Calculated properties

Task: estimate the PET-OMat-S (machine-learned potential) result for substitutional Mg in face-centered cubic Cu (1 in 27).
Answer: ΔE_sub -0.11 eV

Q: What does DFT-PBE give for KNiS₂ (space group C2/c)?
A: The mean atomic volume is 23.7 Å3/atom.

Q: What does PBE+D3(BJ) give for ordered Mg₀.₂Cd₀.₈Se(100) surface (space group I4̄m2) (6.4 Å film)?
A: The conduction band minimum below the vacuum level is 3.71 eV.

Task: estimate the DFT (LDA) result for Ti5CN4 (space group C2/m).
Answer: average DOS within approximately ±0.4 eV of the Fermi level 0.339 states/eV per atom

Task: estimate the rev-vdW-DF2 result for neutral interstitial Te in ordered WSe₁.₂₅Te₀.₇₅ (space group P3m1) (36-atom cell, from the pure elements) (remark: doubtful: it includes the strain energy of another functional's geometry).
Answer: defect formation enthalpy ΔHf 3.53 eV

Q: What does DFT-PBE give for SrCa₂La (space group P4/mmm)?
A: The bulk elastic modulus is 22 GPa.

Task: estimate the MACE-MPA-0 (machine-learned potential) result for TaSbO5 (space group Cc).
Answer: elastic-constant Debye temperature TD 469.7 K

Q: What does r²SCAN+rVV10 give for a two-dimensional structure of GeSb₂SeTe₃ (space group R3m) (1 layer) (remark: doubtful: it includes the strain energy of another functional's geometry)?
A: The cleavage energy is 0.34 J/m2.

Task: estimate the PBE+D3(BJ) result for a two-dimensional structure of PbF₄ (space group I4/mmm) (3 layers).
Answer: cleavage energy 0.28 J/m2

Q: What does optB88-vdW give for TiSeTe (space group P3̄m1) (under +1% of biaxial strain in the (0001) plane (on the ordered crystal's own axes))?
A: The average DOS within approximately ±0.4 eV of the Fermi level is 0.556 states/eV per atom.

Task: estimate the DFT (LDA) result for a two-dimensional structure of PbSe (space group Cmcm) (3 layers).
Answer: E_vac − E_VBM 4.74 eV

Q: What does DFT-PBE give for a (001) slab of baddeleyite (ZrO₂) (5.3 Å film)?
A: The E_vac − E_VBM is 7.04 eV.

Q: What does PET-MAD-S 1.6 (machine-learned potential) give for Ge₃Si₁₂P (space group P1) (middle pair)?
A: The pair interaction energy (negative = attractive) is 0.306 eV.

Q: What does DFT-PBE give for a Ti substitutional on In (4-fold site) in In₂CS (space group R3m) (1 in 14) (remark: doubtful)?
A: The M_tot per cell is 0.926 Bohr magnetons.

Q: What does DFT (LDA) give for N substituting for O in spinel CdGa2O4 (space group Fd-3m) (12.5% N)?
A: The M_tot per cell is 1 Bohr magnetons and the maximum spin magnetic moment on a single atom is 0.614 Bohr magnetons.

Q: What does DFT-r2SCAN give for neutral interstitial B in LaB₆ (space group Pm3̄m) (28-atom cell)?
A: The average DOS within approximately ±0.4 eV of the Fermi level is 0.129 states/eV per atom.

Q: What does DFT-PBE give for Si₂CGe(100) surface (space group Pmn2₁) (6.5 Å film) (remark: doubtful: it includes the strain energy of another functional's geometry)?
A: The surface energy γ is 0.67 J/m2.

Q: What does DFT-PBEsol give for the (11-20) surface of HfTi2 (space group P-6m2) (9.3 Å film)?
A: The average DOS within approximately ±0.2 eV of the Fermi level is 1.556 states/eV per atom.

Q: What does HSE06@PBE give for the (100) surface of CsBaI3 (space group Pnma) (9.1 Å film)?
A: The conduction band minimum below the vacuum level is 2.01 eV.

Q: What does DFT-PBE give for a (100) slab of VO₂(R) (11.5 Å film)?
A: The average DOS within approximately ±0.2 eV of the Fermi level is 0.461 states/eV per atom, the near-EF spin polarization is 96.43 % and the maximum spin magnetic moment on a single atom is 0.949 Bohr magnetons.

Task: estimate the DFT (LDA) result for Cu2Sb-type MnAlGe (space group P4/nmm).
Answer: net spin moment 0.57 Bohr magnetons per atom
As measured, it has a saturation moment per atom of 0.567 μB (Cu2Sb type).

Task: estimate the MACE-MPA-0 (machine-learned potential) result for an As substitutional on S (site 1 of 4) in Zr₃PtS₄Te₄ (space group Pm) (1 in 8) (remark: doubtful: it includes the strain energy of another functional's geometry).
Answer: ΔE_sub 1.41 eV

Q: What does DFT-PBE give for monoclinic Ga₂O₃(100) surface (12.1 Å film)?
A: The E_vac − E_VBM is 7.03 eV.

Q: What does rSCAN give for the (11-20) surface of wurtzite GaP (space group P63mc) (7.7 Å film) (remark: doubtful: it includes the strain energy of another functional's geometry)?
A: The surface energy γ is 0.79 J/m2.
In the lab, GaP (F-43m) shows a surface energy of 0.94 J/m² ((110) face, fracture energy, fracture experiments).

Task: estimate the r²SCAN+SOC result for the (100) surface of LaBC (space group I4mm) (6.0 Å film).
Answer: average DOS within approximately ±0.2 eV of the Fermi level 0.333 states/eV per atom

Task: estimate the SevenNet-l3i5+D3(BJ) (machine-learned potential) result for BiSbTe₃ (space group R3m).
Answer: mean atomic volume 32.5 Å3/atom

Task: estimate the PBE+D3(BJ) result for the (100) surface of Cu2GaBS4 (space group I-4) (10.2 Å film).
Answer: conduction band minimum below the vacuum level 4.45 eV

Task: estimate the DFT-PBEsol result for neutral antisite Al on the As sublattice in wurtzite AlAs (space group P6₃mc) (72-atom cell) (remark: doubtful).
Answer: M_tot per cell 0.500 Bohr magnetons and maximum spin magnetic moment on a single atom 0.054 Bohr magnetons

Task: estimate the DFT-r2SCAN result for the (001) surface of alpha-PbO2-type SnO2 (space group Pbcn) (7.9 Å film).
Answer: calculated smallest valence-to-conduction band gap at the same k-point 1.117 eV
As measured, SnO2 (Pbcn) has a band gap of 3.74 eV (film, optical transmission).

Q: What does AM05 give for Li₂SiGeO₅ (space group Cc)?
A: The electron band mass is 0.57 mₑ.

Q: What does SCAN give for ZrGeO₄ (space group Pmn2₁)?
A: The calculated widest band gap in the vicinity of the Fermi level is 2.506 eV and the calculated energy gap between occupied and unoccupied states is 2.506 eV.

Task: estimate the DFT-PBEsol result for TaFeP(001) surface (space group Pnma) (6.9 Å film) (remark: doubtful).
Answer: surface energy γ 3.29 J/m2